Computed values

With rVV10, we obtain for BiSb3S4Te2 (Cm) (+1% uniaxial strain along [010]) (remark: without LO-TO splitting) a highest zone-center phonon frequency of 235 cm-1.
With PET-MAD-S 1.6 (machine-learned potential), we obtain for ZnHg2TeSSe (P21) a lowest optical phonon at the zone centre (negative if imaginary) of 21.07 cm⁻¹.
With r2SCAN+rVV10, we obtain for ordered Sn0.4Ge0.6Se0.2Te0.8 (R3m) a lowest optical phonon at the zone centre (negative if imaginary) of 34.02 cm⁻¹.
With GGA-PBEsol, we obtain for ZnLaPt intermetallic (P4/nmm) a lowest optical phonon at the zone centre (negative if imaginary) of 64.10 cm⁻¹, a resistivity from phonons at 300 K (in the basal plane) of 22.09 μΩ cm, a resistivity from phonons at 300 K (along c) of 74.93 μΩ cm, an electron-phonon coupling constant λ of 0.510 and an electrons' mean free path at 300 K of 5.105 nm.
As measured, AlN (F-43m) has a smallest direct gap of 5.93 eV (film, spectroscopic ellipsometry). Calculations on aluminum nitride (P4_2/mnm) with DD-RSH-CAM yield a calculated smallest direct gap of 6.039 eV.
Calculations on ordered CsNa1.5Li0.5P (Pm) with PET-OMat-S (machine-learned potential) yield a volume of 31.0 Å³/atom.
Calculations on CaSn2Pb2S5 (calcium tin lead sulfide) (Imm2) with LDA (remark: doubtful: it includes the strain energy of another functional's geometry) yield a formation energy of -0.89 eV/atom.
With PET-MAD-S 1.6 (machine-learned potential), we obtain for LaCuAs2 (lanthanum copper arsenide) (R-3m) a lowest optical phonon at the zone centre (negative if imaginary) of 67.97 cm⁻¹.